Calculated properties

Y2Al3BN6 [P3m1, No. 156] was studied in PBE, where its calculated electronic band gap equals 2.0 eV.
Nb2W2Mo [I4/mmm, No. 139] ((001) in-plane biaxial strain of +1.5%) was studied in LDA, where its calculated electronic band gap equals 0.0 eV.
ordered Ga0.25Al0.75N [P3m1, No. 156] (ε_[0001] = -0.8%, uniaxial) was studied in GW (G0W0 from PBE), where its calculated electronic band gap equals 4.9 eV. As measured, Ga0.25Al0.75N (alloy, wurtzite, P63mc) has a band gap of 5.25 eV (film, 300 K, deep-UV photoluminescence).
ZnVO2S [P4/mmm, No. 123] was studied in LDA, where its calculated electronic band gap equals 0.0 eV.